Simulation summary

formula	space group	system	theory	remark	result	observed
1T-HfSe2	P-3m1	+2% uniaxial strain along [0001]	PET-OMat-S+D3(BJ) (machine-learned potential)	-	strain energy E_s 1.278 meV atom⁻¹; uniaxial stress (+ tensile, − compressive) 0.813 GPa	-
vanadium pentasulfide	P21/m, No. 11	under biaxial strain of +1% in the (001) plane, other dimensions fixed	r2SCAN+rVV10	-	strain energy E_s 1.582 meV atom⁻¹; average of the two in-plane principal stresses (tension taken as positive) 1.242 GPa	-
Al1 La6 Si1 Zn4	I4/mmm, No. 139	-	DFT (PBEsol)	-	DOS within ~0.4 eV of E_F 0.832 states/eV per atom	-
Al3 Rh2 Ti1	P4/mmm, No. 123	under biaxial strain of +1.5% in the (001) plane, other dimensions fixed	DFT (PBEsol)	without LO-TO splitting	ω_max(Γ) 386 cm-1	-
Au2 Br1 I1	P-421m, No. 113	at 2 GPa	r2SCAN+D3(BJ)	-	lattice parameter a 4.140 angstrom; lattice parameter c 12.87 angstrom; ρ 9.046 g/cc; average nearest-neighbour interatomic distance 2.517 angstrom; minimum first-shell distance around Au 2.485 angstrom; largest Au–ligand distance in the first coordination shell 2.612 angstrom	-
RuO2	P42/mnm	-	revTPSS	-	DOS within ~0.2 eV of E_F 0.548 states/eV per atom	-
Bi1 S1 Sb1 Se1 Te1	Cm, No. 8	+2% (100) biaxial strain	r2SCAN+D4	-	calculated minimum vertical band gap 0.471 eV	-
Ag2MgGeSe2Te2	C2	-	r2SCAN+SOC	-	cell volume per atom 28.8 A^3/atom	-
Fe2 Ti1 Zr1	P4/mmm, No. 123	-	DFT-LDA	doubtful	mean Fermi velocity ⟨v_F⟩ 2.341 10⁵ m/s	-
Ga1 In3 S3 Se3	R3, No. 146	-3% (0001) biaxial strain	HSE06 hybrid DFT	-	cell volume per atom 22.0 A^3/atom	-
Li2 P1 Rb1 S4	I-42m, No. 121	-	HSE06+BSE	-	E_B of the lowest-lying direct exciton 0.718 eV; RI at 589 nm (incl. excitons) 2.158	-
Cd1 Cu2 Ge1 S2 Se2	C2, No. 5	-	PET-OMAD-S (machine-learned potential)	-	Voigt–Reuss–Hill shear modulus 24.67 GPa; aggregate Young's modulus Y (VRH) 66.19 GPa; ν_VRH 0.342; longitudinal sound velocity v_l (polycrystalline) 4.394 km/s; transverse acoustic velocity v_T in polycrystalline form 2.156 km/s; Debye temperature (elastic) 261.7 K	-
L12 ZrPt3	-	-1.5% (001) biaxial strain	HSE06 hybrid DFT	-	cell volume per atom 15.9 A^3/atom	unstrained ZrPt3 (Pm-3m): volume = 15.88 Å³/atom (diffraction)
Mo2 Si1	P4/nmm, No. 129	-	DFT (PBEsol)	-	cell volume per atom 14.7 A^3/atom	-
Cu1 Rh1	R-3m, No. 166	-	r2SCAN meta-GGA	-	bulk resistivity × MFP, basal plane 4.806 10⁻¹⁶ Ω m²; ρ_0 × λ (∥ c) 5.553 10⁻¹⁶ Ω m²	-
Cd1 Se4 Zn3	R3m, No. 160	-1.2% (11-20) biaxial strain	DD-RSH-CAM	-	calculated minimum vertical band gap 2.160 eV	Cd1 Se4 Zn3 (alloy, F-43m): band gap = 2.46 eV (film, 15 K, photoluminescence)
Ca2Co2BSi	Immm	-	HISS	-	lowest zone-centre optic mode frequency (negative when imaginary) 96.49 cm-1	-
Cd1 K1 Na1 S2 Se2 Si1	P1, No. 1	-	PET-MAD-S 1.6 (machine-learned potential)	-	Voigt–Reuss–Hill shear modulus 12.34 GPa; aggregate Young's modulus Y (VRH) 32.75 GPa; ν_VRH 0.327; longitudinal sound velocity v_l (polycrystalline) 3.687 km/s; transverse acoustic velocity v_T in polycrystalline form 1.868 km/s; Debye temperature (elastic) 213.4 K	-
zinc molybdate	I41/a, No. 88	at 4 GPa	r2SCAN meta-GGA	-	lattice parameter a 4.785 angstrom; lattice parameter c 11.19 angstrom; ρ 5.840 g/cc; average nearest-neighbour interatomic distance 1.827 angstrom; minimum first-shell distance around O 1.787 angstrom; largest O–ligand distance in the first coordination shell 1.787 angstrom	ZnMoO4 (P-1) at ambient pressure: density = 4.34 g/cm³
La2Ni2AsP	Amm2	-	HSE06 hybrid DFT	-	calculated band gap 0.00 eV	-
Cl3 H4 N1 Sn1	R3, No. 146	-	DFT (PBEsol)	-	formation energy from the elements -0.81 eV atom⁻¹	-
Cu1 Hg1 Na1 Se4 Sn1	I-4, No. 82	+1.2% (110) biaxial strain	r2SCAN+rVV10	-	cell volume per atom 27.3 A^3/atom	-
Cu3 Sn1	P63/mmc, No. 194	-2% (0001) biaxial strain	PET-OMAD-S (machine-learned potential)	-	strain energy E_s 4.993 meV atom⁻¹; average of the two in-plane principal stresses (tension taken as positive) -3.104 GPa	-
Ba1 S3 Sn1	R-3c, No. 167	-	HSE06 hybrid DFT	-	calculated band gap 0.74 eV	-
chalcopyrite silver gallium sulfide	I-42d, No. 122	-	N12	-	calculated minimum vertical band gap 1.451 eV	band gap = 2.73 eV
K2PtCl4	P4/mmm	-	r2SCAN meta-GGA	-	lattice parameter a 7.020 angstrom; lattice parameter c 4.127 angstrom; ρ 3.389 g/cc; average nearest-neighbour interatomic distance 2.577 angstrom	a = 6.981, c = 4.105 Å (single crystal, 120 K, X-ray diffraction), density = 3.382 g/cm³ (tetragonal)
beta-strontium cyanamide	-	at 6 GPa	DFT (PBEsol)	-	m_e* 0.57 m_0	-
NiO	P3m1	-	DFT (PBEsol)	-	DOS within ~0.2 eV of E_F 0.955 states/eV per atom; spin polarization near E_F -40.21 %; largest atomic spin magnetic moment 1.360 Bohr magnetons	NiO (Fm-3m): ordered moment = 2 μB (for Ni, bulk)
hcp cobalt	P63/mmc, No. 194	-	DFT (PBEsol)	-	cell volume per atom 10.4 A^3/atom	volume = 11.07 Å³/atom (diffraction)
CuAl2-type CuIn2	-	-	r2SCAN meta-GGA	-	ρ 8.327 g/cc; average nearest-neighbour interatomic distance 2.758 angstrom; lattice parameter a 6.676 angstrom; lattice parameter c 5.247 angstrom; mean distance between the copper site and the 10 closest atoms 2.785 angstrom	-
Au1 Ba2 Bi1	Fm-3m, No. 225	-	PET-OMAD-S (machine-learned potential)	-	formation energy from the elements -0.82 eV atom⁻¹	-
Au1 Cl6 Cs1	R-3, No. 148	-	r2SCAN meta-GGA	-	lowest zone-centre optic mode frequency (negative when imaginary) 42.27 cm-1; average electronic part of the relative permittivity 3.950; orientationally averaged refractive index in the long-wavelength limit 1.987	-